{"formula": "SrMgZn2H4F4", "sg": "#65", "xc": "GGA-PBEsol", "directionally averaged hole effective mass (harmonic mean) [m_e]": 1.603, "highest zone-center phonon frequency of the computed cell [cm^-1]": 1779}
{"formula": "LaInOSe2", "sg": "#39", "xc": "PBE0", "calculated band gap [eV]": 2.67}
{"formula": "MgHg3SSe2Te", "sg": "#8", "case": "+2.4% (100) biaxial strain, out-of-plane dimension fixed", "xc": "GGA-PBEsol", "softest optical mode frequency at q = 0 (negative if unstable) [cm^-1]": 26.08}
{"formula": "LaAs2O4Br", "sg": "#123", "xc": "GGA-PBEsol", "remark": "doubtful", "average high-frequency dielectric constant": 9.116, "mean long-wavelength refractive index": 3.019}
{"formula": "Zr-Ir-Ga compound ZrIrGa5", "sg": "#123", "xc": "HSE", "formation energy [eV per atom]": -0.57}
{"formula": "rubidium cesium phosphide (RbCs5P2)", "sg": "#156", "xc": "LDA", "cell volume per atom [A^3/atom]": 39.8}
{"formula": "Hf2SnS5Se", "sg": "P3m1", "xc": "r²SCAN+D3(BJ)", "formation energy [eV per atom]": -1.40}
{"formula": "Be2SSe", "sg": "#122", "xc": "r²SCAN", "remark": "doubtful", "average electron effective mass [m_e]": 0.35}
{"formula": "niobium tantalum carbide (NbTa2C2)", "sg": "#166", "xc": "LDA", "formation energy [eV per atom]": -0.66}
{"formula": "In2BNP2", "sg": "#8", "case": "-2.25% strain along [001], no Poisson relaxation", "xc": "HSE", "remark": "without LO-TO splitting", "highest-frequency Γ mode without LO–TO splitting [cm^-1]": 964}
{"formula": "L12 TiAl3", "measured": "TiAl3 (tI8, I4/mmm): bulk modulus = 105.6 GPa (polycrystal, average of single-crystal constants)", "xc": "PET-OMAD-S (machine-learned potential)", "incompressibility [GPa]": 98}
{"formula": "zinc sulfide (ZnS)", "sg": "#160", "case": "+3% (0001) biaxial strain", "xc": "PET-OMAD-S (machine-learned potential)", "ΔE vs. the undeformed cell [meV atom⁻¹]": 15.89, "mean in-plane stress (negative in compression) [GPa]": 4.270}
{"formula": "tin silicide (SnSi3)", "sg": "#59", "case": "lattice parameters set to GeSi3 values", "xc": "HSE", "remark": "doubtful", "softest optical mode frequency at q = 0 (negative if unstable) [cm^-1]": 56.43}
{"formula": "Cr-Ga compound Cr2Ga", "sg": "#139", "xc": "HSE", "C13 [GPa]": 145.1, "C33 [GPa]": 289.5, "C44 [GPa]": 139.3, "ν_VRH": 0.247, "polycrystalline P-wave velocity [km/s]": 6.983, "S-wave velocity of the polycrystalline material [km/s]": 4.048}
{"formula": "strontium lead selenide (SrPb3Se4)", "sg": "#65", "xc": "SCAN", "cell volume per atom [A^3/atom]": 29.7}
{"formula": "CdHgZn4S2Te4", "sg": "#21", "xc": "vdW-DF3-opt2", "formation energy [eV per atom]": -0.43}
{"formula": "platinum cobalt silicide (PtCoSi)", "sg": "#216", "xc": "GGA-PBEsol", "calculated band gap [eV]": 0.00}
{"formula": "Li-Zr-Rh-Sn compound LiZrRhSn", "sg": "#216", "xc": "r²SCAN", "cell volume per atom [A^3/atom]": 16.7}
{"formula": "rhombohedral MoB2", "case": "external pressure of 2.5 GPa", "xc": "GGA-PBEsol", "density of electronic states g(E) within roughly 0.2 eV on either side of the Fermi level [states/eV per atom]": 0.306}
{"formula": "copper indium gallium telluride (Cu2InGaTe4)", "sg": "#82", "case": "external pressure of 8 GPa", "measured": "Cu2InGaTe4 (alloy, I-42d): band gap = 1.27 eV (film, optical absorption)", "xc": "HSE", "calculated band gap [eV]": 1.66}
{"formula": "Hf-Sn compound HfSn2", "sg": "#139", "case": "lattice parameters set to NbSn2 values", "xc": "r²SCAN", "avg. NN distance rNN [angstrom]": 3.001, "Hf-site bond length averaged over the 10 nearest neighbours [angstrom]": 3.027}
{"formula": "Cd2OTe", "sg": "#122", "case": "-1.5% (001) biaxial strain", "xc": "PET-OMat-S (machine-learned potential)", "cell volume per atom [A^3/atom]": 24.6}
{"formula": "strontium calcium indium oxide (SrCaIn4O8)", "sg": "#216", "xc": "r²SCAN", "cell volume per atom [A^3/atom]": 14.7}
{"formula": "barium calcium iridium germanide (BaCaIr2Ge6)", "sg": "#38", "case": "external pressure of 9 GPa", "xc": "GGA-PBEsol", "softest optical mode frequency at q = 0 (negative if unstable) [cm^-1]": 79.09}